Simulation summary

Formula & Symmetry & measured & Functional & Volume per atom [Å3/atom] \\
\hline
rhombohedral YOF & R-3m & volume = 13.10 Å³/atom (diffraction) & r2SCAN & 13.1 \\
Sr2MnTeO6 & P21/c & - & r2SCAN+U & 13.0 \\
K2ZrGe2O7 & C2/c & volume = 14.42 Å³/atom (diffraction) & r2SCAN & 14.5 \\
In5As3S3 & Cm & - & r2SCAN+rVV10 & 27.5 \\
MnPdAs & Pnma & - & r2SCAN & 16.0 \\
Hf4NbSn3 & I4/mcm & - & r2SCAN & 21.2 \\
LiPrGe2 & Pnma & volume = 20.54 Å³/atom (200 K, diffraction) & r2SCAN & 21.1 \\
CaCoN & P4_2/mmc & - & r2SCAN & 14.9 \\
K2Sn2O3 & I213 & K2Sn2O3 (R-3m): volume = 21.28 Å³/atom (diffraction) & r2SCAN+rVV10 & 20.3 \\
CsMgI3 & P6_3/mmc & - & r2SCAN & 42.0 \\
Fe4Ni5Zn & Pmmm & - & r2SCAN & 11.3 \\
LuZnFeO4 & R3m & - & HSE06 & 12.2 \\
ZrTaN & P4/nmm & - & PBEsol & 14.2 \\
HfTiC2 & R-3m & - & r2SCAN & 11.3 \\
LaCrSe3 & Pnma & - & r2SCAN & 22.8 \\
orthorhombic CuGeO3 & Pmma & volume = 11.95 Å³/atom (diffraction) & r2SCAN+U+rVV10 & 11.6 \\